ordered SnSe0.25S0.75 (space group Cm), Cm ordering, 40% unlike pairs
functional: GW (G₀W₀@HSE06)
computed band gap: 0.66 eV
measured: SnSe0.25S0.75 (alloy, orthorhombic, Pnma): smallest direct gap = 1.2 eV (film, UV-Vis transmission)